Simulation summary

r²SCANh run on ZrRhP in F-43m finished: calculated band-gap energy = 2.04 eV
GW (G₀W₀@PBEsol) run on LiMgP in R-3m finished: calculated band-gap energy = 2.39 eV; vs expt.: LiMgP (F-43m): band gap = 2.43 eV (optical)
PBEsol+DMFT run on SrPdAuGe2 in F222 finished: calculated band-gap energy = 0.00 eV
PBEsol run on C2GeSi2 in R-3m finished: calculated band-gap energy = 0.00 eV
PBEsol+D3 run on ordered ZnSe0.5Te0.5 in P3m1 finished: calculated band-gap energy = 0.55 eV; vs expt.: ZnSe0.5Te0.5 (alloy, F-43m): band gap = 2.3 eV
HSE06 run on Zn3S2Se in P-4m2 finished: calculated band-gap energy = 2.87 eV
HISS run on In2TaAsO8 in Cmmm, using the Ga2TaAsO8 cell parameters finished: calculated band-gap energy = 4.59 eV
HISS run on YScInN3 in P2/m finished: calculated band-gap energy = 2.71 eV
DD-r²SCANH run on CsCaCl3 in P4/mbm finished: calculated band-gap energy = 8.79 eV
r²SCAN run on LiVOsGe in F-43m finished: calculated band-gap energy = 0.39 eV
optB88-vdW run on PdTe in Cmcm finished: calculated band-gap energy = 0.00 eV; vs expt.: PdTe (NiAs type, P63/mmc): band gap = 0 eV (a metal, no gap)
rVV10 run on GeSn2S2Se4 in P3m1, using the NbSn2S2Se4 cell parameters finished: calculated band-gap energy = 0.00 eV
PBEsol run on Sn3GeS8 in C2 finished: calculated band-gap energy = 1.86 eV
HSE06 run on Cu3TaS2Te2 in Cmm2 finished: calculated band-gap energy = 1.95 eV
r²SCAN run on ordered In0.25Ga0.75P0.75Sb0.25 in Pm, [010]–[100] shear strain: +6.75% finished: calculated band-gap energy = 0.19 eV
r²SCAN+rVV10 run on Li2SOH2 in Pmn2_1 finished: calculated band-gap energy = 3.71 eV